Computed values

formula, symmetry, case, observed, functional, computed minimum direct energy gap [eV]
CaSrZr2O6, Amm2, -, -, DFT-PBEsol, 3.834
Pt3SSe5, P3m1, on the lattice of Sn3SSe5, -, PBE0, 1.880
stishovite (SiO2), -, -, "optical gap 8.75 eV (single crystal, 290 K, optical absorption threshold)", PBE0@PBE, 8.257
anatase HfO2, -, -, "HfO2 (monoclinic, P21/c): smallest direct gap 5.61 eV (powder, 300 K, diffuse reflectance)", GW (G₀W₀@PBE), 6.636
BaO, P4/nmm, -, "BaO (NaCl type, Fm-3m): smallest direct gap 3.98 eV (single crystal, 2 K, direct gap at X point)", DFT-HSE06, 4.968
RbKZn2F6, Fm-3m, -, -, MS2, 3.801
GeSiC2, P-4m2, -2.25% biaxial strain in the (001) plane, -, HSE06@PBE, 2.786
KMgSb, P4/nmm, -, -, HSE06@PBE, 1.965
α-AlPO4, -, -4.5% uniaxial strain along [11-20], -, DFT-PBE, 5.952
CaSeO4, P6_222, -, -, HSE06@PBE, 5.917
Cu2Se, R-3m, -, "Cu2Se (fluorite, Fm-3m): band gap 1.2 eV (300 K, direct, uncertain)", GW (G₀W₀@PBE), 0.397
Pb2Ge2SSeTe2, Pm, on the lattice of Sn2Ge2SSeTe2, -, DFT-PBEsol, 0.356
Y3TlZnP4, P-43m, at 3 GPa, -, BLYP, 1.813
ZrSn2GeO8, I-4, -, -, HSE06@PBE, 3.543
CaCd2Sb2, P-3m1, -, -, DFT-r2SCAN, 0.576
K4I3Cl, Pm-3m, -, -, DFT-PBE, 4.063
chalcopyrite AgInS2, I-42d, +1% biaxial strain in the (110) plane, "unstrained AgInS2 (chalcopyrite, I-42d): band gap 1.9 eV (298 K, low-temperature form)", DFT-PBEsol, 0.245
Cu2InAlO4, P-3m1, -, -, r²SCAN+D3(BJ), 1.635
YInB2N4, Cm, at 10 GPa, -, HSE06@PBE, 2.061
GeHf2O6, C2, +3.6% biaxial strain in the (100) plane, -, HSE06@PBE, 6.005
ScGaAl2N4, Cm, at 10 GPa, -, DFT-PBE, 3.514
LaMnBiO, P4/nmm, at 4 GPa, -, DFT-r2SCAN, 0.900
ScAlN2, C2/m, +1.6% biaxial strain in the (010) plane, -, GW (G₀W₀@PBE), 2.823
ZrGePbO6, P2, -, -, HSE06@PBE, 3.876
SnSSe, P-3m1, +0.5% biaxial strain in the (0001) plane, -, GW (G₀W₀@PBE), 1.674
Al2PSb, P3m1, -, -, DFT-r2SCAN, 0.751
RuO4, C2/c, +1.5% biaxial strain in the (100) plane, -, DFT-r2SCAN, 2.685
Ba2SrWO6, R-3, +1% uniaxial strain along [0001], -, DFT-HSE06, 4.447
CaSrHfTiO6, Pmm2, -, -, DFT-HSE06, 4.540
TlCl, Fm-3m, +1.5% uniaxial strain along [001], "unstrained TlCl (CsCl structure, Pm-3m): smallest direct gap 3.41 eV (4.2 K, X6+ to X6-)", HSE06@PBE, 3.320
SnMgO2, -, isolated sheet, -, DFT-PBE, 3.136
K5AgTe3, P-62m, -, -, DFT (LDA), 1.054